Calculated properties

Task: estimate the r2SCAN+rVV10 result for Be_Sn (site 1 of 2) in iron distannide (Fmmm, orthorhombic) (1/24 substitution) (remark: doubtful: it includes the strain energy of another functional's geometry).
Answer: substitution energy 1.06 eV

Q: What does HSE06 give for Nb substituting for Bi in Ba2BiTaO6 (R-3) (1 in 4)?
A: The theoretical widest gap near the Fermi level is 1.299 eV, the theoretical gap between filled and empty levels is 1.245 eV and the net spin moment of the cell is 2 μB.
Experimentally, Ba2BiTaO6 (R-3) has a band gap of 3.2 eV (film, 40 nm, optical absorption).

Task: estimate the HSE06 result for Ti_Ga (q = 0) (next to 4 Ga, 1 Hf and 7 Ti) in HfTi₅Ga₆ (Immm, orthorhombic) (36-atom simulation cell, with respect to the elemental phases) (remark: doubtful: it includes the strain energy of another functional's geometry).
Answer: defect formation energy 1.49 eV

Task: estimate the HSE06 result for a (100)-oriented surface of K₂NaSbO₄ (I-4, tetragonal) (film 12.2 angstroms in thickness).
Answer: theoretical smallest direct gap 4.268 eV